Simulation summary

| compound | symmetry | case | lab value | functional | remark | result |
|---|---|---|---|---|---|---|
| MgCd3S4 | #156 | +3% uniaxial strain along [0001] | - | PBEsol+D3(BJ) | - | cell volume per atom 24.0 Å³/atom |
| BSi2As | #122 | -0.75% biaxial strain in the (001) plane | - | SOGGA | - | frequency of the lowest Γ-point optical mode (negative values denote imaginary frequencies) 138.5 cm^-1 |
| CdZnSnSe4 | #82 | +2% biaxial strain in the (001) plane | - | DFT (PBEsol) | - | frequency of the lowest Γ-point optical mode (negative values denote imaginary frequencies) 56.86 cm^-1 |
| AgCu | #129 | - | - | DFT (PBEsol) | - | enthalpy of formation 0.06 eV/atom |
| Hf2Ta2CN3 | #65 | - | - | r2SCAN meta-GGA | - | calculated band gap 0.00 eV |
| Mg3Rh2Cu | #123 | - | - | vdW-DF2 | - | elastic tensor component C33 133.9 GPa; elastic tensor component C44 45.27 GPa; VRH Poisson's ratio 0.291; aggregate compressional wave velocity VP 4.868 km/s; transverse acoustic velocity vT in polycrystalline form 2.643 km/s; elastic Debye temperature θD 347.4 K |
| Cs2LiAlCl6 | #225 | at 1.5 GPa | - | HSE06 hybrid DFT | - | calculated smallest valence-to-conduction band gap at the same k-point 5.409 eV |
| NaLiSn2Br6 | #146 | - | - | HISS+SOC | - | cell volume per atom 33.1 Å³/atom |
| ZrTiVS6 | #156 | on the lattice of ZrTiSnS6 | - | DFT (PBEsol) | - | magnetic moment per atom 0.11 μB/atom |
| Pt4Pd6LiAg | #139 | - | - | r2SCAN meta-GGA | without LO-TO splitting | highest-frequency Γ mode without LO–TO splitting 331 cm^-1 |
| CsKRb2Br4F4 | #38 | - | - | GAM | - | conduction-band effective mass 1.15 m_e |
| BaPt2Zn2 | #139 | - | - | r2SCAN+SOC | - | cell volume per atom 20.8 Å³/atom |
| Cu2Au7 | #162 | - | - | DFT (PBEsol) | - | density of states N(E) averaged over approximately EF ± 0.4 eV 0.273 states/eV per atom; frequency of the highest optical mode at Γ in the computed cell 175.9 cm^-1 |
| beta-mercury sulfide | #216 | +1% uniaxial strain along [001] | unstrained HgS (F-43m): volume = 25.05 Å³/atom (diffraction) | SCAN | - | cell volume per atom 25.8 Å³/atom |
| Hf3CO2 | Immm | +2% biaxial strain in the (001) plane | - | DFT (PBEsol) | - | cell volume per atom 12.0 Å³/atom |
| MoVCu2Ge4 | #99 | - | - | OFR2 | doubtful: it includes the strain energy of another functional's geometry | enthalpy of formation -0.05 eV/atom |